{"formula": "CaHI", "sg": "P4/nmm", "case": "sheet, 2 layers", "xc": "HSE06+D3", "E_vac − E_CBM [eV]": 2.45}
{"formula": "CrAlSe3", "sg": "P21/m", "case": "free-standing 2D crystal, layer number N = 1", "xc": "LDA", "E_vac − E_CBM [eV]": 5.04}
{"formula": "Sc2In3N5(11-20) slab", "sg": "R3m", "case": "film thickness 5.2 Å", "xc": "optPBE-vdW", "E_vac − E_CBM [eV]": 4.01}
{"formula": "InGaNAs(11-20) slab", "sg": "R3m", "case": "film thickness 7.4 Å", "xc": "LDA", "E_vac − E_CBM [eV]": 4.62}
{"formula": "Li2SeI6", "sg": "R-3", "case": "free-standing 2D crystal, 3-layer", "xc": "LDA", "E_vac − E_CBM [eV]": 4.77}
{"formula": "ZnSe", "sg": "R3m", "case": "(11-20) surface, 8.0 Å film", "measured": "ZnSe (F-43m): electron affinity 4.1 eV", "xc": "HSE06", "E_vac − E_CBM [eV]": 3.30}
{"formula": "MoTe2", "sg": "P-6m2", "case": "sheet, 4 layers", "measured": "MoTe2 (P63/mmc): electron affinity 4.14 eV (film, 5.6 nm, UPS valence edge combined with the Tauc gap)", "xc": "OFR2", "E_vac − E_CBM [eV]": 3.85}
{"formula": "thallium gallium diselenide(100) slab", "sg": "I4/mcm", "case": "film thickness 15.9 Å", "xc": "WC", "E_vac − E_CBM [eV]": 4.99}
{"formula": "FrLiMgTe2(100) slab", "sg": "I-4m2", "case": "film thickness 13.9 Å", "xc": "HSE06", "E_vac − E_CBM [eV]": 2.56}
{"formula": "palladium selenite", "case": "free-standing 2D crystal", "xc": "r2SCAN+rVV10", "E_vac − E_CBM [eV]": 4.38}
{"formula": "vacancy-ordered double perovskite Cs2SnBr6", "sg": "Fm-3m", "case": "(111) surface, 6.2 Å film", "xc": "PBE0@PBE", "E_vac − E_CBM [eV]": 3.85}
{"formula": "Bi2Sb4STe8", "sg": "Cm", "case": "free-standing 2D crystal, layer number N = 1", "xc": "r2SCAN+D3(BJ)", "E_vac − E_CBM [eV]": 4.32}